formula & symmetry & system & functional & remark & result & expt. \\
\hline
KAg₂VO₄ (potassium silver vanadium oxide) & C2/c & - & r2SCAN+rVV10 & - & volume 15.4 Å³ per atom & - \\
fluorite-type MgF₂ & Fm3̄m & (311) face & r2SCAN & perhaps lowered by a distortion & surface energy 0.64 J/m² & - \\
TmZrGa4 & Imm2 & (112) surface & r2SCAN & - & surface energy 1.24 J/m² & - \\
CsHf2Te3 & P-6m2 & - & r2SCAN & - & net moment 0.00 μB per atom & - \\
FeAlO₃ (iron aluminum oxide) & C2/m & - & r2SCAN+U & - & volume 10.1 Å³ per atom & FeAlO3 (Pna21): volume = 9.85 Å³/atom (298 K, diffraction) \\
CoNi₃Si₄ (cobalt nickel silicide) & Pm & (011) face & r2SCAN & on the first side of (011), O next to Si, H to Co and Ni & energy of H2O's fragments side by side in r2SCAN -1.63 eV & - \\
GaSi₃C₃N & R3m & (112̄0) face & r2SCAN & - & ionization potential 5.27 eV & - \\
K2Sr2Mg5Ti2Sb6TeO30 & R3 & - & r2SCAN+rVV10 & - & net moment 0.00 μB per atom & - \\
RaCd₃₀S₃₁ (radium cadmium sulfide) & R3̄ & - & PBEsol & - & bulk modulus 78 GPa & - \\
Mo-Ga-Al compound MoGaAl & Amm2 & (001) face & r2SCAN & on the Al side of (001), next to Mo & barrier to splitting adsorbed H2 in r2SCAN 0.10 eV; energy of H2's fragments side by side in r2SCAN -0.73 eV; transition-state energy for splitting H2 in r2SCAN -0.62 eV & - \\
NiMn₃O₈·4H₂O & P1̄ & - & r2SCAN+rVV10 & - & density 3.09 g/cm³; energy above competing phases 69 meV/atom; cohesive energy 4.21 eV/atom & - \\
Ba₂GeO₄ & C2/m & - & r2SCAN & - & bulk modulus 77 GPa & - \\